{"compound": "NaGeSbO5", "space_group": "C2/c", "measured": "volume 12.21 Å³/atom (diffraction)", "method": "r2SCAN", "cell volume per atom [Å^3/atom]": 12.3}
{"compound": "antiperovskite Ni3PdN", "method": "r2SCAN", "cell volume per atom [Å^3/atom]": 10.7}
{"compound": "K6BaS4", "space_group": "P42/nmc", "method": "r2SCAN", "cell volume per atom [Å^3/atom]": 36.4}
{"compound": "Na2BeF4", "space_group": "P21/c", "measured": "volume 12.51 Å³/atom (diffraction)", "method": "r2SCAN", "cell volume per atom [Å^3/atom]": 12.1}
{"compound": "LaPdSi3", "space_group": "I4mm", "method": "r²SCAN+rVV10", "cell volume per atom [Å^3/atom]": 18.2}
{"compound": "Y2ScMg4Ir3", "space_group": "P4/mbm", "method": "r2SCAN", "cell volume per atom [Å^3/atom]": 20.7}
{"compound": "HfTiB2", "space_group": "P21/m", "method": "r2SCAN", "cell volume per atom [Å^3/atom]": 11.8}
{"compound": "KTlO2", "space_group": "R-3m", "method": "r2SCAN", "cell volume per atom [Å^3/atom]": 15.7}